Simulation summary

Cd3Mg2S4Te [I-4m2, No. 119] was studied in r2SCAN+rVV10, where its D_calc equals 4.16 g/cm^3, its E_hull (compound itself excluded from the hull) equals 51 meV per atom and its cohesive energy equals 3.29 eV per atom.

Within r2SCAN+rVV10, thiospinel CuS4Zr2 is found to have a shear elastic modulus of 33 GPa and a Young modulus of 90 GPa.

Hf5NbC6 [C2/m] was studied in DFT-r2SCAN, where its K0 equals 258 GPa.

F6GdK3 [P21/c, No. 14] was studied in PBEsol ΔSCF, scaled to measurement, where its estimated E_abs (Ce³⁺, lowest 4f→5d) equals 4.08 eV.

GeNa2O4Zn [Pc, No. 7] was studied in r2SCAN+rVV10, where its heat of formation equals -1.9 eV per atom.

A neutral V_Cr center in Cr8Rh [I4/mmm, No. 139] (under chromium-rich conditions) was studied in DFT-r2SCAN, where its energy of formation equals 1.9 eV.

P2ScZr [R-3m, No. 166] was studied in DFT-r2SCAN, where its atomic volume equals 19 A^3/atom.

Within DFT-HSE06, Se2SiSr2Te2 [P21/m, No. 11] is found to have a theoretical smallest direct gap of 2.03 eV and a theoretical Eg^SOC of 1.68 eV.